Computed values

When orthorhombic InB3N3P (#25) is calculated with HSE06@PBE, the theoretical band gap is 1.5 eV.
When monoclinic B6P5N (#8) (strained +4.5% in shear between [100] and [010]) is calculated with HSE06@PBE, the theoretical band gap is 1.7 eV.
When tetragonal lithium zinc thiophosphate (LiZnPS4) (#82) (under biaxial strain of -1.5% in the (001) plane) is calculated with r²SCAN, the theoretical band gap is 3.0 eV. Experiment gives unstrained LiZnPS4 (I-4) an optical gap of 3.38 eV (at an unstated temperature).
We ran BLYP on rhombohedral PtCu5Al2 (#166) (pressure: 4 GPa) and found that its theoretical band gap is 0.0 eV.
When a two-dimensional crystal of BiSbSe3 (biaxial in-plane strain ε = +2.4%) is calculated with HSE, the theoretical band gap is 0.9 eV.
We ran DFT-LDA on hexagonal SnZnSe2 (#187) (remark: doubtful: the gap is so narrow that the bands may be crossed or inverted) and found that its theoretical band gap is 0.1 eV.
When cubic GeSnO3 (#221) is calculated with HSE06@PBE, the theoretical band gap is 3.3 eV.
When rutile tin dioxide (#136) (uniaxial [100] strain of -2%) is calculated with GGA-PBEsol, the theoretical band gap is 0.9 eV. When SnO2 (P42/mnm) is measured, the band gap is 3.6 eV (n-type).
When orthorhombic silver thiophosphate (Ag3PS4) (#31) (under biaxial strain of +1.2% in the (001) plane) is calculated with DFT-LDA, the theoretical band gap is 1.1 eV. Experiment gives unstrained Ag3PS4 (Pmn21) a band gap of 2.43 eV (powder, diffuse reflectance).
When 2H-silicon carbide (#186) is calculated with GGA-PBE, the theoretical band gap is 2.3 eV. In the lab, it shows a band gap of 3.2 eV (2H).
When cubic cesium chloride (CsCl) (#221) (in the CsBr lattice) is calculated with r²SCAN+rVV10, the theoretical band gap is 5.5 eV. Experiment gives unstrained CsCl (Pm-3m) a band gap of 8.4 eV (approximate, exciton absorption not clearly separated, optical absorption).
We ran GGA-PBEsol on TiS (P63/mmc) (+3% uniaxial strain along [11-20], other dimensions held) and found that its theoretical band gap is 0.0 eV.
When trigonal BaAlSiH (#156) (under biaxial strain of -1% in the (0001) plane) is calculated with GW (G₀W₀@PBE), the theoretical band gap is 1.2 eV.
When rhombohedral PbSnSSe (#160) is calculated with GGA-PBE (remark: doubtful: the gap is so narrow that the bands may be crossed or inverted), the theoretical band gap is 0.1 eV.
We ran HSE on paraelectric LiNbO3 (R-3c) and found that its theoretical band gap is 4.0 eV. When LiNbO3 (trigonal, R3c) is measured, the band gap is 4.0 eV.
We ran GGA-PBE on antifluorite lithium telluride and found that its theoretical band gap is 2.5 eV.
We ran GGA-PBE on epsilon-iron monosilicide (#198) and found that its theoretical band gap is 0.1 eV. In experiments on it, the band gap is 0.07 eV (cubic B20, single crystal, infrared reflectivity).
We ran DFT-LDA on cubic ordered HgSe0.75S0.25 (#215) and found that its theoretical band gap is 0.0 eV.
We ran GGA-PBEsol on cubic Sr2HfFeO6 (#225) ((001)-plane biaxial strain: +1.6%, cell clamped out of plane) and found that its theoretical band gap is 0.0 eV.
We ran MS2 on orthorhombic arsenic pentaselenide (As2Se5) (#43) and found that its theoretical band gap is 1.8 eV.
When monoclinic TaVO5 (#6) is calculated with r²SCAN, the theoretical band gap is 0.9 eV.
When Mg5ZnO6 (Cmmm) (at 4 GPa) is calculated with PBEsol+D3(BJ), the theoretical band gap is 3.1 eV.
We ran r²SCAN on triclinic In2GaAlP4 (#1) (Cm site ordering, fraction of unlike pairs = 54%) and found that its theoretical band gap is 1.5 eV. When Al0.25Ga0.25In0.5P (alloy, F-43m) is measured, the band gap is 2.25 eV (disordered alloy, at direct-indirect crossover composition).
When layered antiperovskite Na4OI2 is calculated with GGA-PBEsol, the theoretical band gap is 2.3 eV.